DFT results

At the r2SCAN level, FGaT in P63/mmc, hexagonal shows an E_f of -0.10 eV per atom.
At the rev-vdW-DF2 level, Bi(CO3)F in Amm2, orthorhombic shows an E_f of -1.67 eV per atom.
According to HSE06, orthorhombic Li3CrF6 has an E_f of -3.09 eV per atom.
According to rev-vdW-DF2, BaCa2Bi3 in Cmmm has an E_f of -0.43 eV per atom.
At the r2SCAN level, hafnium trihydride in P63/mmc, hexagonal shows an E_f of -0.38 eV per atom.
According to r2SCAN, ordered BaHf0.25Ti0.75O3 in R3m, rhombohedral has an E_f of -3.47 eV per atom.
According to PBEsol, Ra2Pt2Cu in Immm has an E_f of -0.42 eV per atom.
At the r2SCAN+rVV10 level, In2TiS5 in C2/m shows an E_f of -0.98 eV per atom.
At the r2SCAN level, LaNiP in P63/mmc, hexagonal shows an E_f of -1.28 eV per atom.
At the r2SCAN level, Cu2FeInSe4 in P-4m2, tetragonal shows an E_f of -0.45 eV per atom.
According to r2SCAN, Sr2AuScO4 in Pbcn has an E_f of -2.74 eV per atom.
At the r2SCAN level, Mg3PN in Pm-3m shows an E_f of -0.88 eV per atom.
According to r2SCAN, CaPd3B in R3m, rhombohedral has an E_f of -0.56 eV per atom.
At the r2SCAN level, FeNi7 in Fm-3m shows an E_f of -0.05 eV per atom.
According to HSE06, KBaBiUO7 in P21/m, monoclinic has an E_f of -2.31 eV per atom.
According to r2SCAN, Ti4NbCN4 in P63mc has an E_f of -1.66 eV per atom.
At the r2SCAN+rVV10 level, YThSb2 in I41/amd, tetragonal shows an E_f of -1.25 eV per atom.
At the r2SCAN level, Zn8(NH2)8ClF7 in P1, triclinic shows an E_f of -0.98 eV per atom.
At the HSE06 level, β-GaAlO3 shows an E_f of -2.56 eV per atom.
According to r2SCAN, NbVTe2Cl6O2F8 in Pm, monoclinic has an E_f of -2.06 eV per atom.
According to r2SCAN, Cd2Se7O16 in P1, triclinic has an E_f of -0.82 eV per atom.
According to r2SCAN, BaAlGe in P-6m2, hexagonal has an E_f of -0.57 eV per atom.
According to r2SCANh, ordered Hg0.75Cd0.25Zr0.125Ti0.875O3 in R3, rhombohedral has an E_f of -2.22 eV per atom.
At the HSE06 level, Ba2Pt3O8 in R-3m, rhombohedral shows an E_f of -1.29 eV per atom.
According to r2SCAN+rVV10, Bi3SbS6 in Pc has an E_f of -0.09 eV per atom.
At the r2SCAN level, BaCaYInTe4 in P2/m, monoclinic shows an E_f of -1.57 eV per atom.
According to r2SCAN, hafnium oxysulfide in P213, cubic has an E_f of -2.81 eV per atom.
According to r2SCAN+U, Cs4FeRuO6 in Amm2 has an E_f of -1.51 eV per atom.
At the optB86b-vdW level, 2H-tantalum disulfide shows an E_f of -1.13 eV per atom. In experiments on it, the formation enthalpy is -354 kJ/mol (powder, Kubaschewski's thermochemical tables).
According to r2SCAN, ordered ZnGa0.8Al0.2 in P4/mmm, tetragonal has an E_f of 0.09 eV per atom.
According to r2SCAN, lanthanum gadolinium oxide in Pna21, orthorhombic has an E_f of -3.67 eV per atom.
At the r2SCAN+rVV10 level, LuSc2Se6 in P-3m1, trigonal shows an E_f of -1.48 eV per atom.